Task: estimate the LDA result for half-Heusler TaFeSb (-3% [110] uniaxial strain).
Answer: calculated band gap Eg 0.7 eV
Experiment gives unstrained TaFeSb (F-43m) a band gap of 0.53 eV (room-temperature FTIR reflectance).

Q: What does PBE give for Co3PdSi8 [Cmmm] (remark: doubtful: it includes the strain energy of another functional's geometry)?
A: The formation energy from the elements is -0.4 eV per atom.

Task: estimate the LDA result for Sb4Si3O12 [I-43d].
Answer: reciprocal of the direction-averaged inverse hole effective mass 1.518 m_0

Task: estimate the PBE result for TiMoN2 [P-3m1].
Answer: average volume per atom 10 A^3/atom

Task: estimate the revPBE+D3(BJ) result for AgI [Fm-3m].
Answer: calculated Eg^dir 2.930 eV
As measured, AgI (P63mc) has a band gap of 2.8 eV.

Q: What does SCAN give for Mn2Co3Ni3 [P4mm]?
A: The electronic density of states near the Fermi level (within about 0.2 eV) is 0.611 states/eV per atom, the spin polarisation near the Fermi level is -45.99 % and the maximum local spin moment is 3.604 μ_B.

Q: What does PBE give for WCoNi2Si8 [P4mm]?
A: The average volume per atom is 14 A^3/atom.

Q: What does r2SCAN give for A-site-ordered perovskite BaLaCo2O6 [P4/mmm] (remark: doubtful)?
A: The magnetization M is 0.5 μB per atom.
Measurements on it find a saturation moment per atom of 0.4 μB (5 K, SQUID magnetometry).

Q: What does LDA give for a 2D form of tantalum ditelluride?
A: The electronic density of states near the Fermi level (within about 0.2 eV) is 1.011 states/eV per atom.

Task: estimate the PBE+D3(BJ) result for matlockite-type BaFCl [P4/nmm] (+0.8% biaxial strain in the (001) plane).
Answer: calculated band gap Eg 5.4 eV

Task: estimate the PBE result for Sn3C2Ge [I-4m2].
Answer: crystallographic density Dx 6.163 g/cm3, average nearest-neighbor distance 2.319 Å, cell length a 3.846 Å, c 16.49 Å and average first-shell bond length around the Sn site 2.270 Å

Task: estimate the BLYP result for TaNbCN [P4/mmm] (-2.4% biaxial strain in the (100) plane).
Answer: electronic density of states near the Fermi level (within about 0.2 eV) 0.436 states/eV per atom, average band velocity magnitude at EF 7.941 10⁵ m/s, E_strain 22.65 meV per atom and mean in-plane stress (negative in compression) -13.13 GPa

Task: estimate the r2SCAN result for bcc indium.
Answer: electronic density of states near the Fermi level (within about 0.2 eV) 0.437 states/eV per atom, average band velocity magnitude at EF 15.84 10⁵ m/s, elastic tensor component C11 40.52 GPa, elastic tensor component C12 45.41 GPa and elastic tensor component C44 6.67 GPa

Task: estimate the PBE result for tantalum phosphide [P-6m2] ((0001) in-plane biaxial strain of +1.2%).
Answer: strain perpendicular to the (0001) plane -0.847 %

Task: estimate the PET-OMat-S (machine-learned potential) result for MnFeNi2 [I-4m2] (remark: without LO-TO splitting).
Answer: maximum zone-center phonon frequency (no LO-TO splitting) 264 cm⁻¹

Q: What does PBEsol give for HfZr3O8 [Pm] ((001) in-plane biaxial strain of -2.4%)?
A: The reciprocal of the direction-averaged inverse hole effective mass is 1.874 m_0, the E_strain is 12.70 meV per atom and the mean in-plane stress (negative in compression) is -7.393 GPa.